DFT results

r2SCAN predicts that C11b Cr2Al in I4/mmm has a mean atomic volume of 12.4 Å³/atom.
PET-OMat-S (machine-learned potential) predicts that HfTi3C4 in C2/m has a mean atomic volume of 10.8 Å³/atom.
PET-OMat-S (machine-learned potential) predicts that RuCoNi2Si8 in Cm has a mean atomic volume of 13.7 Å³/atom.
PET-MAD-S 1.6 (machine-learned potential) gives Hf3ZrO8 in I-42m (+1% strain applied along the [001] axis) a mean atomic volume of 11.2 Å³/atom.
PBE+D3(BJ) gives FePSe3 in R-3 (remark: doubtful) a mean atomic volume of 18.7 Å³/atom. Measurements on FePSe3 (R3) find a volume of 22.43 Å³/atom (diffraction).
vdW-DF-C09 predicts that RbAlPBr in Cc (ε_biax = +0.5% in the (100) plane) has a mean atomic volume of 29.9 Å³/atom.
PBEsol predicts that Mg2PdAg in P4/mmm (ε_biax = +3.6% in the (110) plane) has a mean atomic volume of 17.3 Å³/atom.
PBE+D3(BJ) gives 1T-hafnium diselenide a mean atomic volume of 24.2 Å³/atom.